DFT results

Crystal  Symmetry  Method  Energy of Mn²⁺'s emission [eV]
CaY2O4  Fd-3m  a hybrid's calculation of manganese's light (HSE06 ΔSCF on r²SCAN+U's structure, scaled to measurement)  2.543
Na2Cd3Cl8  R-3m  a hybrid's calculation of manganese's light (HSE06 ΔSCF on r²SCAN+U's structure, scaled to measurement)  1.897